DFT results

ordered W0.5Mo0.5Se2 [#187], +2.4% biaxial strain in the (0001) plane, other dimensions held; vdW-DF-cx; calculated minimum direct band gap: 1.116 eV [lab value: unstrained W0.5Mo0.5Se2 (alloy, P63/mmc): smallest direct gap = 1.6 eV (80 K, reflectance)]
ordered LiTa0.5Nb0.5O3 [#148], +2% biaxial strain in the (0001) plane, other dimensions held; DFT (PBE); calculated minimum direct band gap: 2.865 eV
Zr2N2S [P63/mmc]; DFT (PBEsol); electron effective mass: 0.42 m₀
Pb2BiTaO6 [#38], -2.25% biaxial strain in the (001) plane, other dimensions held; DFT (PBE); electron effective mass: 0.49 m₀
MoSeTe, sheet; PET-OMat-S (machine-learned potential); mean in-plane stiffness (2D Young's modulus): 80.12 N/m
SrHfI2 [#164]; PET-MAD-S 1.6 (machine-learned potential); ΔH_f: -0.53 eV per atom
ordered Sc0.8In0.2N [#166], -2% biaxial strain in the (0001) plane; DFT (PBE); out-of-plane strain ε_⊥ for the (0001) orientation: 0.936 %
wurtzite BeTe, +1.5% uniaxial strain along [11-20]; PBE+SOC; strain-induced change in total energy: 1.939 meV atom⁻¹; uniaxial tensile stress (negative in compression): 1.831 GPa
ordered ZnSe0.5S0.5 [#115], +1% biaxial strain in the (001) plane; DFT (PBE); frequency of the lowest Γ-point optical mode (negative values denote imaginary frequencies): 70.46 cm⁻¹
Li3La [#225]; WC; electronic DOS in a window of about ±0.2 eV centered on the Fermi energy: 1.239 states/eV per atom; average Fermi velocity: 2.067 10⁵ m/s
Ga2AlB3P6 [#38]; DFT-LDA (remark: doubtful); m_h* (harmonic average over directions): 0.801 m₀
Li2NbBiO6 [#146], -1% biaxial strain in the (0001) plane; DFT (PBEsol); atomic volume: 11.6 Å³/atom
HfSSe [#156], +2.25% shear strain between [1-100] and [0001]; HSE06 hybrid DFT; calculated band gap: 1.26 eV
InNaO [#123]; revTPSS; electronic DOS in a window of about ±0.2 eV centered on the Fermi energy: 0.222 states/eV per atom; average Fermi velocity: 5.416 10⁵ m/s
SiO2 [Pna21], +2.4% uniaxial strain along [001]; Tersoff (force field); atomic volume: 15.9 Å³/atom [lab value: unstrained SiO2 (P3121): volume = 12.58 Å³/atom (diffraction)]
ScLuTi2O6 [#164], +2.4% biaxial strain in the (10-10) plane; vdW-DF-C09; net spin moment: 0.08 μB/atom